DFT results

Task: estimate the r²SCAN result for NaCaSiO3(OH) (space group P21).
Answer: formation energy -2.63 eV/atom

Q: What does PBE give for Mo4PtB4 (space group P2221)?
A: The formation energy is -0.44 eV/atom.

Task: estimate the r²SCAN result for lithium metaphosphate (space group Pbcn).
Answer: formation energy -2.46 eV/atom
When LiPO3 (monoclinic, P2/c) is measured, the formation enthalpy is -1254.8 kJ/mol (298 K).

Q: What does r²SCAN give for indium sulfide bromide (space group P21/c)?
A: The formation energy is -0.88 eV/atom.

Task: estimate the r²SCAN result for RbCrF4 (space group P4/mbm).
Answer: formation energy -3.14 eV/atom

Task: estimate the r²SCAN result for CeYNi4 (space group F-43m) (no spin).
Answer: formation energy -0.32 eV/atom

Task: estimate the r2SCAN+U result for Ba2CrUO6 (space group Fm-3m).
Answer: formation energy -3.29 eV/atom

Q: What does r²SCAN give for Be9BO9N (space group Cm)?
A: The formation energy is -2.73 eV/atom.

Q: What does r²SCAN give for K6CdO4 (space group P63mc)?
A: The formation energy is -1.26 eV/atom.

Q: What does r²SCAN give for RbTaTe3 (space group P63/mmc)?
A: The formation energy is -0.70 eV/atom.

Q: What does r²SCAN give for KSi2N3 (space group Cmc21)?
A: The formation energy is -1.11 eV/atom.

Q: What does r2SCAN+rVV10 give for NbS3 (space group P21/m)?
A: The formation energy is -0.92 eV/atom.

Q: What does r2SCAN+rVV10 give for Y(OH)Se (space group P63mc)?
A: The formation energy is -2.20 eV/atom.

Task: estimate the PBE result for vacancy-ordered double perovskite cesium hexachlorotellurate (space group Fm-3m).
Answer: formation energy -1.37 eV/atom

Q: What does r2SCAN+D4 give for AsCl7 (space group P21/m)?
A: The formation energy is -0.49 eV/atom.

Task: estimate the r²SCAN result for HfIrH (space group Cmcm) (no spin).
Answer: formation energy -0.65 eV/atom

Task: estimate the r²SCAN result for TaWN (space group P4/nmm).
Answer: formation energy -0.83 eV/atom

Task: estimate the r2SCAN+rVV10 result for Pb5Mg2Te2I10 (space group P-3m1).
Answer: formation energy -0.81 eV/atom

Q: What does r2SCAN+U+rVV10 give for CoMoCl5 (space group Cmme)?
A: The formation energy is -1.12 eV/atom.

Q: What does r2SCAN+rVV10 give for KTlTe2 (space group I4/mcm)?
A: The formation energy is -0.66 eV/atom.

Task: estimate the r²SCAN result for RbSrCl3 (space group Pnma).
Answer: formation energy -2.61 eV/atom

Q: What does PBE give for Li4CuAlGe2 (space group I-42d)?
A: The formation energy is -0.32 eV/atom.

Task: estimate the r2SCAN+rVV10 result for zinc-blende CdTe (space group F-43m).
Answer: formation energy -0.52 eV/atom
Experimentally, it has a formation enthalpy of -101 kJ/mol, or -0.523 eV per atom (at 298 K, by metal solution calorimetry).

Task: estimate the PBE result for L21 Ru2TaGa.
Answer: formation energy -0.56 eV/atom

Q: What does HSE06 give for Pb(BF4)2 (space group C2/m)?
A: The formation energy is -2.90 eV/atom.

Q: What does r²SCAN give for ZrCoAs (space group R3m)?
A: The formation energy is -0.80 eV/atom.

Task: estimate the r2SCAN+rVV10 result for RbK2Au3Sb2 (space group R-3m).
Answer: formation energy -0.52 eV/atom

Q: What does r²SCAN give for iridium pentafluoride (space group C2/c)?
A: The formation energy is -1.57 eV/atom.

Q: What does r²SCAN give for SrCa2Ge2O7 (space group I4/mmm)?
A: The formation energy is -2.60 eV/atom.

Task: estimate the PBE result for huntite-type yttrium aluminum borate.
Answer: formation energy -2.81 eV/atom

Q: What does PBE give for Rb2Sn2O3 (space group R-3m)?
A: The formation energy is -1.41 eV/atom.

Q: What does r2SCAN+rVV10 give for cesium strontium bromide (space group Cmcm)?
A: The formation energy is -2.29 eV/atom.